DFT-PBE gives CoPd3 [Pm-3m, cubic] a density of 10.88 g cm⁻³, a ΔE vs. competing phases of 49 meV atom⁻¹, a cohesive energy of 3.99 eV/atom and a DOS at the Fermi level of 1.61 per eV per atom.
DFT (r2SCAN) gives Cu4Mn7O16 [C2/m, monoclinic] a density of 5.38 g cm⁻³, a ΔE vs. competing phases of 33 meV atom⁻¹ and a cohesive energy of 4.75 eV/atom.
r²SCAN+rVV10 gives CaPdF6 [R-3m, rhombohedral] a volume of 12.0 Å^3/atom. As measured, CaPdF6 (R-3) has a volume of 14.18 Å³/atom (diffraction).
PBE force theorem, mean field predicts that Ca2Ni17 [R-3m, rhombohedral] (transition: Curie) has a MFA Curie temperature from force-theorem Jij of 310 K.
DFT (r2SCAN) gives CrNi3B5 [Cmcm, orthorhombic] a volume of 7.9 Å^3/atom.
r²SCAN+rVV10 predicts that La2Rh2Cl [P-6m2, hexagonal] has a density of 6.76 g cm⁻³, a ΔE vs. competing phases of 104 meV atom⁻¹, a cohesive energy of 5.50 eV/atom and a DOS at the Fermi level of 0.55 per eV per atom.
DFT (r2SCAN) predicts that Mn2FeMoO6 [R3, rhombohedral] has a ΔEf of -1.92 eV/atom.
DD-RSH-CAM with spin-orbit coupling gives Rb2PoI6 [I4/m, tetragonal] a computed excess of the smallest direct bandgap over the fundamental bandgap at the DD-RSH-CAM level of 0.19 eV.
DFT (r2SCAN) gives YNiIr4 [P6/mmm, hexagonal] a ΔEf of -0.38 eV/atom.
DFT-PBE gives La2Cu2Tl [P4/mbm, tetragonal] a ΔEf of -0.29 eV/atom.
DFT-PBE gives Cs5FeO3I [Amm2] a net magnetic moment μ of 0.00 μ_B/atom.
DFT-PBE predicts that CrRuIrGe [F-43m] has a ΔEf of -0.12 eV/atom.
r²SCAN+D4 gives GaSiTe [R-3m, rhombohedral] a density of 4.67 g cm⁻³ and a ΔE vs. competing phases of 26 meV atom⁻¹.
DFT-PBEsol predicts that BaIn2O4 [P21/m] has a volume of 16.2 Å^3/atom. As measured, BaIn2O4 (P21/c) has a volume of 14.68 Å³/atom (diffraction).
DFT-PBEsol gives UIrGe [Pnma] a ΔE(f → empty bands) in the Hubbard-I limit of 2.9 eV.
DFT (r2SCAN) gives SrCaHf2O6 [Pmc21, orthorhombic] a density of 7.31 g cm⁻³, a ΔE vs. competing phases of 10 meV atom⁻¹ and a cohesive energy of 7.01 eV/atom.
r²SCAN+rVV10 gives PtO2 [P-31m] (no spin) a density of 11.89 g cm⁻³ and a cohesive energy of 4.51 eV/atom. Experimentally, PtO2 (phase not stated) has a density of 10200 kg/m³ (298 K).
DFT (r2SCAN) gives TaWN [P4/nmm, tetragonal] a shear elastic modulus of 191 GPa and an elastic modulus (E) of 484 GPa.
DD-RSH-CAM with spin-orbit coupling predicts that B2 CsCl has a computed excess of the smallest direct bandgap over the fundamental bandgap at the DD-RSH-CAM level of 0.00 eV.
r²SCAN+rVV10 predicts that BaAg5 [P6/mmm, hexagonal] has a bulk modulus B of 68 GPa.
hybrid DFT (HSE06) predicts that CaAlSiH [P3m1, trigonal] has a computed energy gap of 0.87 eV.
hybrid DFT (HSE06) predicts that CsPdF3 [Pm-3m, cubic] has a maximum on-site magnetic moment of 1.40 Bohr magnetons and a net magnetization of 0.00 T.
DFT (r2SCAN) predicts that NaCuVF6 [P42nm] has a density of 3.85 g cm⁻³, a ΔE vs. competing phases of 29 meV atom⁻¹ and a cohesive energy of 4.40 eV/atom.
DFT (r2SCAN) gives LuAg2 [I4/mmm, tetragonal] a computed energy gap of 0.00 eV.
r²SCAN+U predicts that Cr3O8 [P-1, triclinic] has a ΔEf of -1.64 eV/atom.
DFT (r2SCAN) gives double perovskite Ba2ZnOsO6 a ΔE for O2 release of 4.46 eV per molecule and a first-step weight loss due to O2 release of 4.6 %.
DFT (r2SCAN) predicts that Ba3Al2Ge3 [Cmcm, orthorhombic] has a net magnetic moment μ of 0.00 μ_B/atom.
hybrid DFT (HSE06) gives KWF7 [R3m, rhombohedral] a computed minimum direct band gap of 6.55 eV, a density of 3.27 g cm⁻³ and a ΔE vs. competing phases of 6 meV atom⁻¹.
DFT-PBE gives LiMnF3 [Pna21, orthorhombic] a density of 3.00 g cm⁻³, a ΔE vs. competing phases of 22 meV atom⁻¹ and a cohesive energy of 4.35 eV/atom.
r²SCAN+D4 predicts that HP2O2F3 [P1, triclinic] has a ΔEf of -1.93 eV/atom.
DFT (r2SCAN) gives LaB2O4Cl [P-1, triclinic] a volume of 13.6 Å^3/atom. Experimentally, it has a volume of 13.53 Å³/atom (diffraction).
r²SCAN+rVV10 gives delafossite YCuO2 [R-3m] a volume of 15.2 Å^3/atom.